Sr2CdTeO6 [P21/c, monoclinic] by HSE06 => calculated least direct gap 3.65 eV [experimental value: band gap 3.8 eV (powder, diffuse reflectance)]
dimorphite (As4S3) by HSE06 => calculated least direct gap 2.71 eV, calculated band gap with spin-orbit coupling 2.70 eV
KCu2PO4 [I4/mcm, tetragonal] by HSE06 => calculated least direct gap 3.59 eV, density 3.23 g/cm³, energy above competing phases 43 meV/atom
Na2Ba3HgPo2Te2 [R-3m, rhombohedral] by HSE06 => calculated least direct gap 2.09 eV
LaV3O9 [P21/m, monoclinic] by HSE06 => calculated least direct gap 4.22 eV
SiSe [Cmc21, orthorhombic] by HSE06 => calculated least direct gap 1.14 eV
Ca3CuGa2P3S [R3m, rhombohedral] by r2SCAN => calculated least direct gap 0.89 eV
HgZn2S3 [Cmc21, orthorhombic] by HSE06+D3 => calculated least direct gap 2.30 eV, calculated band gap with spin-orbit coupling 2.29 eV, density 5.66 g/cm³, energy above competing phases 7 meV/atom